First-principles data

Within TPSS, the Ta-Co-Cu compound Ta₂CoCu (Amm2) is found to have a theoretical VBM–CBM gap of 0.00 eV.

Within DFT-r2SCAN, Ge (P6₃/mmc) is found to have an electronic DOS in a window of about ±0.2 eV centered on the Fermi energy of 0.425 states/eV per atom.

Within DFT-PBEsol, γ-Ge₃N₄ (+3% uniaxial strain along [001], other dimensions held) is found to have a theoretical VBM–CBM gap of 1.75 eV.

wurtzite GaAs (P6₃mc) was studied in WC, where its theoretical VBM–CBM gap equals 0.38 eV. Experiment gives GaAs (phase not stated) a band gap of 1.43 eV (E0 gap).

wurtzite ZnS (P6₃mc) (+1% biaxial strain in the (10-10) plane) was studied in HSE06@PBE, where its theoretical minimum direct band gap equals 3.084 eV. In the lab, unstrained ZnS (P63mc) shows a band gap of 3.87 eV.

Within rev-vdW-DF2, SnGeBi₂Te₅ (R3m) is found to have a heat of formation of -0.19 eV/atom.

Within DFT-PBEsol, hcp Ni (spins ferromagnetic) is found to have a theoretical VBM–CBM gap of 0.00 eV. Experimentally, Ni (Fm-3m) has a band gap of 0 eV (a metal, no gap).

In₄SeS₃ (P3m1) was studied in PET-OMAD-S+D3(BJ) (machine-learned potential) (remark: without LO-TO splitting), where its ω_max(Γ) equals 295 cm-1.

CaCu₂SiTe₄ (I4̄2m) was studied in RPBE+D3, where its electron band mass equals 0.58 m_0.

Within PBE+D3(BJ), Zr2S3Se (P3m1) is found to have an electron band mass of 0.65 m_0.

the lithium gold indium germanide Li₄AuInGe₂ (R3̄m) was studied in DFT-PBE, where its heat of formation equals -0.32 eV/atom.

the magnesium cadmium zinc sulfide MgCd₄ZnS₆ (P3m1) was studied in HSE06@PBE, where its theoretical minimum direct band gap equals 2.325 eV.

Within PET-OMat-S (machine-learned potential), the sodium lithium selenide NaLi₃Se₂ (Cmme) (remark: without LO-TO splitting) is found to have an ω_max(Γ) of 527 cm-1.

Ga₃PAs₂ (Pmm2) was studied in DFT-PBEsol, where its volume per atom equals 21.8 Å³/atom.

Within SCAN, Al₃PAsSb (P3m1) (-2% uniaxial strain along [11-20]) is found to have a theoretical minimum direct band gap of 0.855 eV.

Within DFT-r2SCAN, cubic Al₃Ti is found to have a volume per atom of 15.5 Å³/atom.